Computed values

HSE06+D3 predicts that triclinic GaSe₂ (space group P1̄, no. 2) has a net moment of 0.0 μB per atom.

r²SCAN+rVV10 predicts that orthorhombic PbGeS₂ (space group Pmn2₁, no. 31) has a volume of 23 Å³ per atom.

DFT (r2SCAN) gives orthorhombic Sr₄CoNbO₈ (space group Cmmm, no. 65) a computed band gap of 1.6 eV.

DFT (r2SCAN) gives a neutral oxygen vacancy (VO) in tetragonal Sc₂IrO₆ (space group P4₂/mnm, no. 136) (O-rich growth conditions) a defect formation energy of 2.8 eV.

r²SCAN+rVV10 predicts that monoclinic sodium yttrium double sulfate (NaY(SO₄)₂) (space group C2/m, no. 12) has a volume of 14 Å³ per atom.

DFT (r2SCAN) gives a tetragonal Co₅SiB₂(111) slab (space group I4/mcm, no. 140) a surface energy of 2.5 J/m².

DFT (r2SCAN) predicts that the (112) surface of Y2NbCo2 (space group Immm) has a work function of 3.7 eV.

evGW0 from r²SCAN predicts that monoclinic magnesium tetraphosphide (MgP₄) (space group P2₁/c, no. 14) has a least direct gap by evGW0 of 1.54 eV.

HSE06 with spin-orbit coupling where it matters, at 300 K predicts that ZnGaAlO4 (space group Imma) has a density-of-states mass of the electrons in HSE06 of 0.32 mₑ.

r²SCAN+rVV10 predicts that tetragonal CdZnS₂ (space group P4̄m2, no. 115) has a density of 4.56 g/cm³, an energy above competing phases of 18 meV/atom and a cohesive energy of 3.15 eV/atom.

a calculation of effective masses (r²SCAN on HSE06's structure, without spin-orbit coupling) predicts that Na2ZnSiO4 (space group Pc) has a holes' distance to the next band at their edge of 0.06 eV.

r²SCAN+rVV10 predicts that rhombohedral Mg₃WO₆ (space group R3, no. 146) has a density of 5.62 g/cm³, an energy above competing phases of 23 meV/atom and a cohesive energy of 5.90 eV/atom.

r²SCAN+rVV10 predicts that a tetragonal InSn₂Sb(112) slab (space group I4̄2d, no. 122) has a surface energy of 0.5 J/m².

r²SCAN+rVV10, against HSE06's band edges predicts that silicon substituting for tellurium (SiTe) in cubic Cd₇ZnTe₈ (space group F4̄3m, no. 216) has a defect's donor level, below the conduction-band bottom of 1.46 eV.

DFT (r2SCAN) gives orthorhombic CrMnB₂ (space group Amm2, no. 38) a shear modulus of 214 GPa and a Young's modulus of 504 GPa.

a hybrid's calculation of manganese's light (HSE06 ΔSCF on r²SCAN+U's structure, scaled to measurement) predicts that Ba2CaWO6 (space group Fm-3m) has an energy of Mn²⁺'s emission of 2.012 eV.

DFT (r2SCAN) predicts that rhombohedral CdAl₄As₄Se (space group R3m, no. 160) has an energy of formation of -0.6 eV per atom.

r²SCAN+rVV10 predicts that hexagonal Th₇Te₁₂ (space group P6̄, no. 174) (remark: with most of the surface rearranged) has an elongation of the equilibrium shape of 1.39, a flatness of the equilibrium shape of 1, a share of the equilibrium shape on its main form of face of 58 %, a mean surface energy of the equilibrium shape of 0.71 J/m², a formation energy of a 5 nm particle of -1.284 eV per atom and a sphericity of the equilibrium shape of 0.93.

r²SCAN+rVV10 predicts that a tetragonal Cu₂HgSnTe₄(110) slab (space group I4̄, no. 82) has a surface energy of 0.5 J/m².

DFT (r2SCAN) gives hexagonal Sc₂Tc₃Fe (space group P6₃/mmc, no. 194) a volume of 16 Å³ per atom.

r²SCAN+rVV10 gives rhombohedral CaIn₂Se₄ (space group R3̄m, no. 166) an exfoliation energy of 15.6 meV/Å² and an exfoliation energy without the dispersion term of 3.87 meV/Å².

r²SCAN+rVV10 predicts that the (120) surface of Cd5TeS4 (space group I-4) has a surface energy of 0.5 J/m².

r²SCAN+rVV10 gives an orthorhombic Cd₂ZnSe₃(100) slab (space group Imm2, no. 44) a surface energy of 0.5 J/m².

hybrid DFT (HSE06) predicts that tetragonal MgAl₂SiN₄ (space group I4̄2m, no. 121) has a computed band gap of 4.5 eV.